orthorhombic ScSF in Pmmn, no. 59
functional: evGW@r2SCAN
theoretical lowest direct bandgap: 5.496 eV

monoclinic Cu2GeSeS2 in Cc, no. 9
functional: HSE
E_f: -0.40 eV/atom

tetragonal AgAu2InBi2 in P-4m2, no. 115
functional: WC
E_f: 0.05 eV/atom

RuZr5N5 in C2/m
functional: LAK
remark: doubtful: it includes the strain energy of another functional's geometry
E_f: -1.25 eV/atom

cubic MgW5Se8 in F-43m, no. 216
functional: PET-OMat-S (machine-learned potential)
lowest Γ-point phonon frequency excluding acoustic modes (imaginary reported as negative): 62.81 cm-1

Zn2SSe in Pmn21
functional: PET-OMat-S (machine-learned potential)
energy per atom referenced to the Pm atomic arrangement: -1.894 meV atom⁻¹

tetragonal TiNi4Al3 in I4/mmm, no. 139
functional: GGA-PBEsol
mean atomic volume: 12.1 Å3/atom

orthorhombic BaCuZn2 in Cmcm, no. 63, +3% (100) biaxial strain, out-of-plane dimension fixed
functional: GGA-PBEsol
remark: doubtful: the average over energy may be far from the value at the Fermi level itself, and can even change the other way
N(E) within ~0.2 eV of EF: 0.485 states/eV per atom

tetragonal MoCr8 in I4/mmm, no. 139
functional: r²SCAN
a: 8.594 Å
c-axis lattice parameter: 2.868 Å
ρ: 8.027 g/cm^3
average nearest-neighbor distance ⟨dNN⟩: 2.425 Å

monoclinic BaV3O8 in C2/m, no. 12, under biaxial strain of +2% in the (001) plane
functional: BEEF-vdW
spin polarisation of the electronic states near the Fermi level: 90.43 %
maximum local spin moment: 0.863 Bohr magnetons

Ag5SbO4S in P4/nmm
functional: SevenNet-l3i5 (machine-learned potential)
compression modulus: 47 GPa

monoclinic MnPdSeS3 in Cm, no. 8
functional: rSCAN
magnetic moment per atom: 0.49 μB/atom

rhombohedral ordered In0.8Al0.2P0.8As0.2 in R3m, no. 160, under biaxial strain of +2% in the (11-20) plane
functional: HSE
a: 4.187 Å
c-axis lattice parameter: 51.78 Å
ρ: 4.414 g/cm^3
average nearest-neighbor distance ⟨dNN⟩: 2.523 Å
smallest first-neighbour distance of indium: 2.556 Å
distance from indium to the furthest atom in its first coordination sphere: 2.668 Å

monoclinic FeNi8Cu2 in C2/m, no. 12
functional: r²SCAN
magnetic moment per atom: 0.73 μB/atom

rhombohedral CaCu2Al in R-3m, no. 166
functional: OFR2
E_f: -0.26 eV/atom

trigonal HfW4Si3C8 in P3m1, no. 156
functional: MS-B86bl
N(E) within ~0.4 eV of EF: 0.420 states/eV per atom

triclinic C28H12F4N4O2S2 in P-1, no. 2, P = 4 GPa
functional: r2SCAN+D3(BJ)-ATM
mean atomic volume: 9.4 Å3/atom
measured: C28H12F4N4O2S2 (P-1) at ambient pressure: volume 11.58 Å³/atom (298 K, diffraction)

cubic ZrMnRhGe in F-43m, no. 216
functional: GGA-PBEsol
remark: without LO-TO splitting
top zone-centre optical mode: 230 cm-1

Ir3Si2 in P-3m1, -1% biaxial strain in the (0001) plane
functional: MACE-MPA-0 (machine-learned potential)
E_strain: 2.994 meV atom⁻¹
mean biaxial stress (tension positive): -3.348 GPa

HfRu3N4 in C2/m
functional: vdW-DF-cx
mean atomic volume: 10.3 Å3/atom

trigonal CoNi3Cu2 in P3m1, no. 156, +2.4% [11-20] uniaxial strain
functional: GGA-PBEsol
magnetic moment per atom: 0.53 μB/atom

triclinic C7H7ClN2O in P-1, no. 2
functional: DFT-LDA
remark: doubtful
hole effective mass mh* harmonically averaged over directions: 4.393 m0

rhombohedral Pd3AuSn2Sb6 in R-3, no. 148
functional: optB88-vdW
N(E) within ~0.4 eV of EF: 0.460 states/eV per atom

orthorhombic W4IrPt3 in Fmm2, no. 42, +1.6% [010] uniaxial strain
functional: DFT-LDA
N(E) within ~0.2 eV of EF: 0.605 states/eV per atom